## Nb₄AsP₃ (C2)
DFT (PBE) results
volume: 16.4 Å³/atom

## rutile-type WO₂, +1.2% (001) biaxial strain
PET-OMAD-S (machine-learned potential) results
volume: 11.2 Å³/atom
measured: unstrained WO2 (P21/c): volume 11.09 Å³/atom (diffraction)

## In3AsSb2 (Imm2), +1.5% biaxial strain in the (001) plane
PET-OMAD-S (machine-learned potential) results
volume: 32.7 Å³/atom

## 14H-SiC, +0.75% (101̄0) biaxial strain
EDIP (force field) results
volume: 10.5 Å³/atom
measured: unstrained SiC (P3m1): volume 10.35 Å³/atom (diffraction)

## hexagonal LaCl₃ (P6₃/m), -1.6% (0001) biaxial strain
CHGNet 0.3.0 (machine-learned potential) results
volume: 27.1 Å³/atom

## GaIn₃Te₄ (Cmmm)
PET-MAD-S 1.6 (machine-learned potential) results
volume: 29.1 Å³/atom

## rhombohedral NbKO₃
PET-OMAD-S (machine-learned potential) results
volume: 12.9 Å³/atom
measured: NbKO3 (P4mm): volume 12.98 Å³/atom (diffraction)

## Zn₃Si₂GeN₆ (P31m), uniaxial [112̄0] strain of +1.6%
DFT (PBE) results
volume: 11.2 Å³/atom

## Al₇Zn (P4/mmm)
PET-OMAD-S (machine-learned potential) results
volume: 16.0 Å³/atom

## In3AlGaAs5 (Cm), -1% uniaxial strain along [010]
DFT (PBEsol) results
volume: 25.7 Å³/atom

## VTiN₂ (Pmm2), -1% (010) biaxial strain
r2SCAN meta-GGA results
volume: 9.0 Å³/atom

## ZnPbS₂ (P6̄m2)
rev-vdW-DF2 results
volume: 28.3 Å³/atom

## CaZn2Cu3 (Cmmm), -1.5% uniaxial strain along [100]
r2SCAN meta-GGA results
volume: 15.6 Å³/atom

## Ti2BiAlO6 (P4/mmm), at 10 GPa
DFT (PBEsol) results
volume: 11.2 Å³/atom

## monoclinic Gd₂O₃
rigid-ion Morse (force field) results
volume: 14.8 Å³/atom
measured: Gd2O3 (Ia-3): volume 15.80 Å³/atom (293 K, diffraction)

## NiPdPtFe (Pmmm), uniaxial [001] strain of +1%
EAM (force field) results
volume: 12.9 Å³/atom

## InAlAsSb (P3m1)
DFT-LDA results
volume: 28.2 Å³/atom

## Ge3Si (P3m1), +0.75% biaxial strain in the (0001) plane
DFT (PBEsol) results
volume: 22.4 Å³/atom

## HfZr2TiN4 (Pmm2)
DFT (PBEsol) results
volume: 11.1 Å³/atom

## Rb3NbO8 (I-42m)
MACE-MPA-0 (machine-learned potential) results
volume: 17.7 Å³/atom

## AlMo (R3̄m)
DFT-LDA results
volume: 15.0 Å³/atom

## α-quartz GeO₂
MACE-MPA-0 (machine-learned potential) results
volume: 14.4 Å³/atom
measured: volume 13.54 Å³/atom (298 K, diffraction)

## Ti₂N (P3̄m1)
GFN1-xTB (tight binding) results
volume: 12.1 Å³/atom
measured: Ti2N (I41/amd): volume 12.58 Å³/atom (diffraction)

## LuNaS₂ (R3̄m), uniaxial [11̄00] strain of +4.5%
PET-MAD-S 1.6+D3(BJ) (machine-learned potential) results
volume: 21.6 Å³/atom
measured: unstrained LuNaS2 (R-3m): volume 21.49 Å³/atom (293 K, diffraction)